Calculated properties

compound & symmetry & system & method & result & lab value \\
\hline
TaNbW$_{2}$Al$_{12}$ & Pmmm, #47 & - & PET-OMat-S (machine-learned potential) & volume 16 Å³ per atom & - \\
AgCu$_{2}$Ga & F$\bar{4}$3m, #216 & - & PBEsol & calculated band gap 0.0 eV & - \\
InGaO$_{3}$ & R3c, #161 & (0001) plane strained biaxially by +1.5% & AM05 & volume 11 Å³ per atom & unstrained InGaO3 (P63/mmc): volume = 11.42 Å³/atom (diffraction) \\
CdSeMoO6 & - & sheet & PBE0@PBE & ionization energy 10.0 eV & - \\
Co$_{2}$Si & I4/mmm, #139 & using the Pt$_{2}$Si cell parameters & RPBE & density of states within about 0.2 eV of the Fermi level 1.902 states/eV per atom; mean Fermi velocity 2.144 10⁵ m/s; spin polarisation near the Fermi level -74.28 %; largest spin moment on one atom 0.905 μB & - \\
Heusler LiAg$_{2}$In & Fm$\bar{3}$m, #225 & - & LDA & density of states within about 0.2 eV of the Fermi level 0.274 states/eV per atom; mean Fermi velocity 12.54 10⁵ m/s & - \\
beta-SiC & - & (111) plane strained biaxially by +2% & Tersoff (force field) & energy relative to the unstrained cell 14.70 meV/atom; mean in-plane stress, positive in tension 10.96 GPa & - \\
GeY$_{2}$S$_{4}$ & I$\bar{4}$m2, #119 & - & PBE & electron effective mass 0.38 electron masses & - \\
Si & Pm-3m & at 5 GPa & LDA & density of states within about 0.2 eV of the Fermi level 0.411 states/eV per atom; mean Fermi velocity 13.23 10⁵ m/s & - \\
ordered Ge$_{0.75}$Si$_{0.25}$S$_{2}$ & R$\bar{3}$m, #166 & - & LDA & volume 18 Å³ per atom & - \\
B2 RhAl & - & - & PBEsol & elastic constant C44 119.2 GPa; Poisson's ratio (Hill average) 0.297; longitudinal speed of sound in a polycrystal 6.483 km/s; transverse speed of sound in a polycrystal 3.481 km/s; elastic Debye temperature 490.1 K & - \\
ScGeSbTe$_{4}$ & F222, #22 & ordered I$\bar{4}$m2 structure & PBEsol & energy relative to the F222 order 36.14 meV/atom & - \\
omega-Ti & - & - & GFN1-xTB (tight binding) & energy relative to the hcp structure 153.6 meV/atom & - \\
ordered Mg$_{0.5}$Zn$_{0.5}$O & P$\bar{4}$m2, #115 & (001) plane strained biaxially by -2% & PBEsol0 & calculated smallest direct gap 4.413 eV & Mg0.5Zn0.5O (alloy, P63mc): band gap = 4.5 eV (film) \\
ScPb$_{2}$BiO$_{6}$ & Imm2, #44 & - & PBE & electron effective mass 0.66 electron masses & - \\
TiPt2PdSi4 & Pm & -1.5% biaxial strain in the (001) plane & r²SCAN & density of states within about 0.2 eV of the Fermi level 0.509 states/eV per atom; energy relative to the unstrained cell 5.639 meV/atom; mean in-plane stress, positive in tension -3.990 GPa & - \\
PbSnS$_{3}$ & R3m, #160 & - & PBE & volume 28 Å³ per atom & - \\
PbTiO$_{2}$Se & P4mm, #99 & - & HSE06 & calculated smallest direct gap 1.897 eV & - \\
TiNbC & P3m1, #156 & - & SevenNet-0 (machine-learned potential) & formation energy -0.7 eV per atom & - \\
HfZr$_{4}$Ti$_{3}$Si$_{8}$ & Pm, #6 & (001) plane strained biaxially by +1.5%, remaining dimensions unchanged & PBE & density of states within about 0.4 eV of the Fermi level 0.386 states/eV per atom; energy relative to the unstrained cell 7.551 meV/atom; mean in-plane stress, positive in tension 4.765 GPa & - \\
MgCdSnGeO6 & R3 & +3% biaxial strain in the (0001) plane, other dimensions held & GLLB-SC & electron effective mass 0.27 electron masses & - \\
IrCo$_{3}$ & P$\bar{6}$m2, #187 & (0001) plane strained biaxially by -1% & LDA & magnetic moment 1.1 μB per atom & - \\
ZnSiN$_{2}$ & P3m1, #156 & (0001) plane strained biaxially by -0.75% & LAK & volume 11 Å³ per atom & - \\
CsCl-type AgGd & - & - & MACE-MPA-0 (machine-learned potential) & volume 25 Å³ per atom & volume = 24.51 Å³/atom (diffraction) \\